Calculated properties

At the LDA level, Cs2CdS2O6 (R-3m) shows a calculated smallest direct gap of 3.657 eV.

At the HSE06 level, tetragonal Pb2ZrTiO6 (P4mm, #99) (ε_[100] = +1.6%, uniaxial) shows a calculated smallest direct gap of 4.075 eV.

At the GW (G0W0 from LDA) level, zinc-blende BN (ε_[111] = +3%, uniaxial) shows a calculated smallest direct gap of 10.02 eV. Experimentally, BN (hexagonal (layered), P63/mmc) has a smallest direct gap of 6.42 eV (film, 300 K, photocurrent excitation spectroscopy).

According to WC, rhombohedral AlGaO3 (R32, #155) has a calculated smallest direct gap of 4.139 eV. In experiments on AlGaO3 (alloy, R-3c), the band gap is 6.45 eV (film, XPS energy-loss onset).

At the HSE06@PBE level, a sheet of Mo2SSe3 (+3% uniaxial strain along a shortest lattice vector) shows a calculated smallest direct gap of 2.013 eV.

According to HSE06@PBE, tetragonal YTaO4 (P-4m2, #115) has a calculated smallest direct gap of 4.822 eV. In the lab, YTaO4 (C2/c) shows a band gap of 5.0 eV (transmittance).

At the PBE0@PBE level, Sn3ZnO4 (Pmm2) shows a calculated smallest direct gap of 3.039 eV.

At the RPBE level, orthorhombic LiGaAsCl (I212121, #24) ((010) plane strained biaxially by +2%, remaining dimensions unchanged) shows a calculated smallest direct gap of 1.368 eV.

At the PBE level, LiLaW2S8 (I-4) shows a calculated smallest direct gap of 0.908 eV.

According to GW (G0W0 from PBE), CuAu-ordered Ga2PAs (P-4m2, #115) (ε_[001] = +0.5%, uniaxial) has a calculated smallest direct gap of 1.638 eV. Experiment gives GaP0.5As0.5 (alloy, F-43m) a smallest direct gap of 2.04 eV (polycrystal, 1e+17 carriers per cm³, 300 K, electroreflectance).

At the HSE06@PBE level, monoclinic SnGe2SiO8 (C2/m, #12) ((001) in-plane biaxial strain of +1%) shows a calculated smallest direct gap of 3.641 eV.

At the HSE06@PBE level, AlAs (+4.5% shear deformation between [110] and [001]) shows a calculated smallest direct gap of 2.508 eV. When unstrained AlAs (zinc blende, F-43m) is measured, the smallest direct gap is 3.03 eV (300 K).